Calculated properties

optB86b-vdW gives Hf₂GaC (R-3m) a heat of formation of -0.81 eV/atom. mBEEF gives KAgH₂F₄ (I422) a volume of 12.8 Å³ per atom. mBEEF predicts that SrGa2B2N (I4/mmm) (at 5 GPa) has a calculated energy gap of 0.00 eV. hybrid DFT (HSE06) gives K₂NiF₂Br₂ (C2/m) a lowest zone-center optical phonon frequency (negative if imaginary) of 66.92 1/cm. HISS gives ordered In₀.₅Ga₀.₅P (R3m) a calculated min. direct gap of 2.106 eV. Experimentally, In0.5Ga0.5P (alloy, F-43m) has a band gap of 1.9 eV (295 K). r2SCAN+rVV10 gives ZrPt₂S₂Te₄ (P3m1) (under 0.5 GPa) a relative change in volume ΔV/V0 of -1.503 %. PET-OMat-S (machine-learned potential) gives V₂NiSi₂ (Immm) (remark: without LO-TO splitting) an ω_max(Γ) of 534 1/cm. hybrid DFT (HSE06) gives AlLaNi₂As₂ (P-3m1) (remark: without LO-TO splitting) an ω_max(Γ) of 270 1/cm.